DFT results

Crystal; Symmetry; Case; Functional; Remark; Result; experimental value
Y5As3; P-31m; Pb substituting for As, 1 in 18; r2SCAN+SOC; -; DOS within ~0.4 eV of EF 0.669 states/eV per atom; -
TaFe4Zn; F-43m; neutral Ta vacancy, 24-atom cell, from the pure elements; OFR2; doubtful: it includes the strain energy of another functional's geometry; E_f 3.86 eV; -
Rh₂Co₁₂NiPt; I4/mmm, No. 139; -; N12; doubtful: it includes the strain energy of another functional's geometry; formation energy 0.03 eV atom⁻¹; -
RuPt₄; I4/m, No. 87; neutral interstitial H atom, Pt-rich limit, 30-atom supercell; SevenNet-l3i5 (machine-learned potential); -; E_f 1.26 eV; -
CsRbO2Cl; Cm; (010) surface, 9.7 Å film; PBEsol; -; WF 3.95 eV; -
delta-WN; -; F substitutional on N, doped with 5.56% fluorine; PBEsol; -; DOS within ~0.4 eV of EF 0.455 states/eV per atom; -
Ba₄AgAuO₄F₂; C2/m, No. 12; -; mBJ; -; calculated bandgap 3.66 eV; -
CoSe; R3m, No. 160; P substitutional on Se, 1 out of 15; HSE06; -; DOS within ~0.4 eV of EF 0.312 states/eV per atom; -
(001)-oriented rock-salt KBr surface; Fm3̄m, No. 225; 19.7-Å-thick slab; PBEsol; -; E_vac − E_VBM 6.02 eV; KBr (Fm-3m): ionisation energy 8.37 eV (photoelectric threshold)
(100)-oriented ordered GaP₀.₄As₀.₄Sb₀.₂ surface; C2, No. 5; 8.9-Å-thick slab; PBEsol; -; electron affinity χ 3.95 eV; -
DyAgCu₄; I4̄m2, No. 119; -; r2SCAN; -; net magnetization 0.82 Bohr magnetons per atom; DyAgCu4 (AuBe5 type, F-43m): saturation moment per atom 1.47 μB (polycrystal, 4.2 K, extrapolated to infinite field, Faraday magnetization)
ordered Ga₀.₂₅Al₀.₇₅As; I4̄2m, No. 121; Sn substitutional on Al (site 1 of 2), 1 out of 15; HSE06; doubtful: it includes the strain energy of another functional's geometry; substitution energy E_sub 2.35 eV; -
MnCoGe; P-62m; -; PBEsol; -; "elastic stiffness coefficient c13 158.6 GPa; elastic stiffness coefficient c33 224.3 GPa; elastic stiffness coefficient c44 92.96 GPa; maximum atom-resolved spin moment 3.117 Bohr magnetons; Poisson's ratio (Voigt–Reuss–Hill average) 0.337; longitudinal wave speed cL in a polycrystal 5.558 km/s"; MnCoGe (hexagonal Ni2In-type, P63/mmc): ordered moment 2.4 μB (for Mn, NMR)
La8GeP3Te4; R-3m; I substituting for Te (site 1 of 2), 1 in 8; r2SCAN; -; substitution energy E_sub 0.72 eV; -
Mg₄Pt₅Cu; P4/mmm, No. 123; neutral antisite Cu on the Mg sublattice (site 1 of 2), 40-atom supercell, referenced to the pure elements; r2SCAN; -; E_f 1.47 eV; -
TaCoSi; F-43m; Nb substituting for Ta, 1 in 8; r2SCAN+rVV10; -; substitution energy E_sub -0.05 eV; -